Simulation summary

Crystal & Space group & System & Theory & Remark & Result & lab value \\
\hline
NaMgAsO$_{4}$ & Pnma, orthorhombic & - & r2SCAN & - & ΔE$_{f}$ -2.11 eV/atom & - \\
Cs$_{2}$PdPt$_{2}$S$_{4}$ & Cmcm, orthorhombic & (100) facet & r²SCAN+rVV10 & - & VBM depth below vacuum 3.49 eV & - \\
SrCa2Sb2 & P-3m1 & - & r2SCAN & - & ρ 3.74 g/cm3; energy relative to competing phases -24 meV atom⁻¹; crystal binding energy relative to isolated atoms 3.47 eV/atom & - \\
KNb2S4 & Pmm2 & - & r2SCAN & - & calculated band-gap energy 0.00 eV & - \\
HgU2O7 & R-3m & (11-26) surface & r²SCAN+rVV10 & - & specific surface energy 0.94 J m⁻² & - \\
CuNb3PS4 & Pmm2 & - & r2SCAN & - & average volume per atom 17.7 Å³ per atom & - \\
NdIr$_{2}$P$_{2}$ & P4/nmm, tetragonal & - & r2SCAN & - & ΔE$_{f}$ -1.12 eV/atom & - \\
CeRh$_{3}$B$_{2}$ & P6/mmm, hexagonal & - & r2SCAN & - & calculated band-gap energy 0.00 eV & band gap 0 eV (a metal, no gap) \\
ThSn & Fm$\bar{3}$m, cubic & (100) facet & PBE & - & work function φ 4.10 eV & - \\
NaZr$_{4}$Se$_{5}$ & R3m, rhombohedral & - & r2SCAN & - & ΔE$_{f}$ -1.53 eV/atom & - \\
LaYNi$_{4}$ & P4/nmm, tetragonal & - & r2SCAN & - & ΔE$_{f}$ -0.26 eV/atom & - \\
Cs2TlYF6 & Fm-3m & - & HSE06 & - & calculated smallest direct band-gap energy E$_{g}$,dir 6.30 eV & - \\
Os(0001) at 50 °C and 1000 Pa & - & - & VASP (RPBE) & counted from water less hydrogen & energy of O(ads) 0.07 eV & - \\
(Be, N)-codoped GaAs (10^15.5 and 10^17.5 cm⁻³, respectively) grown at 600 °C and an anion share of 0.5 & - & - & our DFT code (r²SCAN) & an upper limit & base-10 logarithm of the compensating charge per cubic centimeter 12 & - \\
CuGaSe2 with 27% CuGaS2, doped with 10^16.1 cm⁻³ Zn, grown at 950 °C with anion share 1 and copper share 1 and 10^−1 bar of hydrogen, annealed at 225 °C & - & - & HSE (33% exact exchange) defect energies with mass action & hydrogen from H2 or its compound with the anion, whichever gives it the lower chemical potential & base-10 logarithm of the compensating charge per cubic centimeter 17.64; dopant chemical potential relative to saturation -1.18 eV & - \\
Th$_{3}$Cu$_{4}$Sn$_{4}$ & Immm, orthorhombic & - & r2SCAN & - & ρ 9.77 g/cm3; energy relative to competing phases 86 meV atom⁻¹; crystal binding energy relative to isolated atoms 4.63 eV/atom; density of states at the Fermi energy 0.35 per eV per atom & - \\
Ca$_{3}$Mg & Pm$\bar{3}$m, cubic & (110) facet & PBE & - & work function φ 2.57 eV & - \\
LaNi$_{2}$Sb$_{2}$ & P4/nmm, tetragonal & (100) facet & r2SCAN & on (100), C next to Ni, H to La and Ni & E$_{FS}$(CH$_{4}$ dissociation, adjacent fragments, r²SCAN) 0.57 eV & - \\
YIr$_{3}$B$_{2}$ & P6/mmm, hexagonal & - & PBEsol & - & calculated band-gap energy 0.00 eV & - \\
Cs$_{2}$PdPt & Amm2, orthorhombic & - & r²SCAN+rVV10 & - & average volume per atom 34.8 Å³ per atom & - \\
LiPaRh$_{2}$ & Fm$\bar{3}$m, cubic & - & r2SCAN & - & average volume per atom 17.0 Å³ per atom & - \\
AuHg & P-3m1 & - & r²SCAN+rVV10 & - & ΔE$_{f}$ 0.08 eV/atom & - \\
Li$_{4}$CaCdO$_{4}$ & P$\bar{3}$m1, trigonal & - & r2SCAN & - & total magnetic moment per atom 0.00 μ_B/atom & - \\
ScAlO3 & R-3 & - & r2SCAN & - & average volume per atom 10.0 Å³ per atom & ScAlO3 (Pnma): volume 9.30 Å³/atom (293 K, diffraction) \\
KNaSc$_{2}$O$_{4}$ & R$\bar{3}$m, rhombohedral & - & r2SCAN & - & total magnetic moment per atom 0.00 μ_B/atom & - \\
PbVO$_{3}$Cl & C2/m, monoclinic & (001) facet & HSE06, with the vacuum from r²SCAN+rVV10 & - & IP_HSE06 7.57 eV; depth of the HSE06 conduction band edge below the vacuum level at the most stable surface 4.89 eV & - \\
K$_{4}$ZnO$_{3}$ & Cc, monoclinic & - & r2SCAN & - & average volume per atom 19.4 Å³ per atom & - \\
TlGeIO$_{6}$ & P312, trigonal & - & r2SCAN & - & ΔE$_{f}$ -0.89 eV/atom & - \\
LiBeAs & P4/nmm & - & HSE06 & - & calculated smallest direct band-gap energy E$_{g}$,dir 1.92 eV & - \\
Mg2Rh & I4/mmm & - & r2SCAN & - & total magnetic moment per atom 0.00 μ_B/atom & - \\
KBCl$_{4}$ (potassium tetrachloroborate) & Cmcm, orthorhombic & - & r²SCAN+rVV10 & - & average volume per atom 27.0 Å³ per atom & - \\
Li-doped CuAlS$_{2}$ (10^18.8 cm⁻³) grown at 650 °C with an anion share of 1 and a Cu share of 0.75 & - & - & VASP (PBEsol) & - & log₁₀(p/cm⁻³) 20.11; base-10 logarithm of the compensating charge per cubic centimeter 14.94; dopant chemical potential relative to saturation -0.787 eV & - \\